Computed values

According to r2SCAN-L, Y$_{15}$RuO$_{24}$ (yttrium ruthenium oxide) (R$\bar{3}$, rhombohedral) has a highest spin moment of any atom of 0.827 μ_B.
At the DFT-PBEsol level, W at the Ga position (WGa) in chalcopyrite copper gallium diselenide (1 out of 8) shows a computed ε(lowest unoccupied) − ε(highest occupied) of 0.000 eV.
According to DFT-PBEsol, intermetallic Co$_{3}$Pt$_{13}$ (Amm2, orthorhombic) has an electronic density of states near the Fermi level (within about 0.4 eV) of 1.352 states/eV per atom, a spin polarisation near the Fermi level of -31.21 % and a highest spin moment of any atom of 2.102 μ_B.
At the DFT (LDA) level, a 2D slab of Hf$_{2}$PSe$_{2}$ (R$\bar{3}$m, rhombohedral) (number of layers: 3) shows an electronic density of states near the Fermi level (within about 0.2 eV) of 0.308 states/eV per atom.
According to DFT-PBEsol, the neutral Nb vacancy (VNb) in intermetallic TiNbZnSn (Pmmm, orthorhombic) (32-atom simulation cell, with respect to the elemental phases) has an energy of formation of 0.87 eV.
At the DFT-r2SCAN level, the (010) double perovskite La₂NiRuO₆ surface (11.3 Å slab) shows an E$_{vac}$ − E$_{CBM}$ of 4.09 eV.
At the PET-OMat-S (machine-learned potential) level, intermetallic CaIrRu (Imma, orthorhombic) shows a compression modulus of 148 GPa.
According to PBEsol+SOC, Li3CeBi2 (P-3m1) has a highest spin moment of any atom of 0.855 μ_B and a magnitude of the largest atomic orbital magnetic moment of 0.737 μ_B.
At the DFT-r2SCAN level, a neutral manganese vacancy defect in YMn₄Al₈ (I4/mmm, #139) (supercell of 26 atoms) shows an average outward displacement of the defect's nearest neighbors of 0.019 Å and a maximum change in position of a host atom of 0.120 Å.
Measurements on VPt3 (Pm-3m) find a volume of 14.49 Å³/atom (diffraction). At the DFT-r2SCAN level, L12 VPt$_{3}$ shows a mean atomic volume of 14.8 Å3/atom.
At the DFT-HSE06 level, the neutral O vacancy (VO) (next to 1 Mn and 2 Pt) in a sheet of MnPt$_{3}$O$_{8}$ (manganese platinum oxide) (36-atom simulation cell, with respect to the elemental phases) (remark: not the ground state; doubtful: it includes the strain energy of another functional's geometry) shows an energy of formation of 2.41 eV.
According to vdW-DF-C09, the (010) surface of KCNS (Pbcm) (9.9 Å film) has an E$_{vac}$ − E$_{CBM}$ of 1.57 eV.
According to BEEF-vdW, the neutral Se vacancy (VSe) (site 1 of 3) in a sheet of Hf$_{2}$Pt$_{3}$S$_{7}$Se$_{3}$ (30-atom supercell) (remark: doubtful) has an ionization potential of 5.56 eV.
At the DFT-HSE06 level, Si at the Ge position (SiGe) (next to 3 Pd) in La$_{2}$PdCuGe$_{2}$ (lanthanum palladium copper germanide) (P$\bar{6}$m2, hexagonal) (dopant: Si, 12.5%) (remark: doubtful) shows an electronic density of states near the Fermi level (within about 0.4 eV) of 0.376 states/eV per atom.
At the DFT-PBEsol level, RbSnInCl$_{6}$ (rubidium tin indium chloride) (P312, trigonal) shows a Hill-averaged shear modulus G$_{H}$ of 3.67 GPa, an aggregate Young's modulus Y (VRH) of 10.08 GPa, an elastic stiffness coefficient c$_{11}$ of 24.95 GPa, an elastic stiffness coefficient c$_{12}$ of 19.58 GPa and an elastic stiffness coefficient c$_{13}$ of 9.61 GPa.
At the DFT-HSE06 level, a (101)-oriented surface of Ni$_{8}$Sb (nickel antimonide) (I4/mmm, tetragonal) (12.9 Å thick film) shows a total magnetic moment per atom of 0.66 μB/atom.
At the DFT-HSE06 level, Ta2Ni3 (P4/nmm) shows an electronic density of states near the Fermi level (within about 0.2 eV) of 0.327 states/eV per atom.
According to DFT-PBEsol, Cs$_{4}$PtO$_{4}$ (cesium platinum oxide) (C2/m, monoclinic) has a mean atomic volume of 23.5 Å3/atom.
According to DFT-r2SCAN, intermetallic Sr$_{2}$PdAg$_{3}$Ga$_{4}$ (P$\bar{4}$m2, tetragonal) has an electronic density of states near the Fermi level (within about 0.4 eV) of 0.473 states/eV per atom.
According to DFT (LDA), P at the N position (PN) (site 2 of 5) in ordered Zr$_{0.375}$Ti$_{0.625}$N (F222, orthorhombic) (1 out of 16) has an electronic density of states near the Fermi level (within about 0.4 eV) of 0.424 states/eV per atom.
At the DFT (LDA) level, In at the Al position (InAl) (site 6 of 6) in intermetallic PtNiCu$_{2}$Al$_{6}$ (P3m1, trigonal) (1 out of 24) (remark: doubtful: it includes the strain energy of another functional's geometry) shows a ΔE$_{sub}$ of 0.76 eV.
At the DFT-r2SCAN level, Zr at the Hf position (ZrHf) (site 1 of 3) in Hf$_{6}$TiN$_{7}$ (hafnium titanium nitride) (R$\bar{3}$m, rhombohedral) (dopant: Zr, 16.7%) shows an electronic density of states near the Fermi level (within about 0.4 eV) of 0.317 states/eV per atom.
According to PBEsol+DMFT, La at the Sc position (LaSc) in intermetallic ScMn$_{2}$Ga$_{4}$ (I4/mmm, tetragonal) (1 out of 4) has a largest paramagnetic-state d-shell local moment at long times of 2.224 μ_B and a largest instantaneous d-shell magnetic moment of 2.821 μ_B.
According to vdW-DF-C09, VTa$_{2}$Si$_{2}$ (vanadium tantalum silicide) (P4/mbm, tetragonal) has an electronic density of states near the Fermi level (within about 0.4 eV) of 0.634 states/eV per atom.